First-principles data

Crystal; Symmetry; System; Method; Volume [Å³ per atom]; expt.
BaCa2PSb; P4mm; -; HSE06; 38.3; -
Ga2AgCaGe; #107; -; r²SCAN-L; 20.4; -
BiIn4Sb2Se; #121; -; r2SCAN; 35.9; -
BaLaTi2O5; P4/mmm; -; PBEsol+U; 13.4; -
zinc-blende aluminium nitride; -; -1% uniaxial deformation along [110]; r²SCAN+rVV10; 10.3; unstrained AlN (P63mc): volume = 10.43 Å³/atom (diffraction)
MgHg2Pb2S5; Imm2; -; PBEsol; 28.1; -
La2Zn; #123; -; r²SCAN+D3(BJ); 29.1; -
NaCuC2; P4/mmm; +1% uniaxial strain along [100]; r2SCAN; 17.2; -